* Al6P2As3Sb (Cm, No. 8), uniaxially strained by +1.6% along [001]: DFT (PBE) lattice parameter a 6.984 Å, lattice parameter b 12.10 Å, c 6.756 Å, density ρ 3.318 g/cm3, average nearest-neighbor distance 2.456 Å, minimum first-shell distance around P 2.422 Å
* InGa3Se3S (P3m1), at 2 GPa: PET-OMat-S+D3(BJ) (machine-learned potential) lowest optical phonon frequency at Γ (imaginary shown as negative) 28.48 cm^-1
* fluorite-type ScH2, biaxially strained by +3% in the (001) plane, cell otherwise fixed: DFT-LDA calculated energy band gap 0.00 eV
* MoRh (R-3m, No. 166), (0001) in-plane biaxial strain of +2%: DFT (PBEsol) lattice parameter a 2.776 Å, c 13.29 Å, density ρ 11.18 g/cm3, average nearest-neighbor distance 2.733 Å, minimum first-shell distance around Rh 2.733 Å, maximum first-shell bond length around rhodium 2.776 Å
* AgAl (Cmmm, No. 65), at p = 5 GPa: DFT-LDA mean atomic volume 15.3 Å3/atom [observed: AgAl (R-3m) at ambient pressure: volume = 17.18 Å³/atom (diffraction)]
* Sn3SSe5 (P3m1), +2% biaxial strain in the (0001) plane: HSE06@PBE calculated smallest valence-to-conduction band gap at the same k-point 1.054 eV [observed: unstrained Sn3SSe5 (alloy, P-3m1): optical gap = 1.41 eV (300 K, piezoreflectance)]
* ordered CdSe0.5S0.5 (Pmn21, No. 31): r2SCAN meta-GGA calculated energy band gap 1.17 eV
* AgAl3 (P-6m2): DFT (PBEsol) density ρ 4.812 g/cm3, average nearest-neighbor distance 2.793 Å, lattice parameter a 2.888 Å, c 9.017 Å, mean Ag-site bond distance (CN = 12) 2.835 Å
* Mn5O8 (C2/m, No. 12), uniaxially strained by -3.6% along [010]: TPSS magnetic moment per atom 0.08 μ_B/atom
* CsLaAsCl (R3m): DFT (PBEsol) calculated energy band gap 1.51 eV
* AsB3O6 (C2, No. 5), uniaxially strained by +3% along [001]: r2SCAN meta-GGA electron effective mass 1.35 m_e
* ordered Ge0.125Si0.875C (P3m1, No. 156), uniaxially strained by -0.75% along [0001]: DFT (PBE) average transverse strain 0.068 %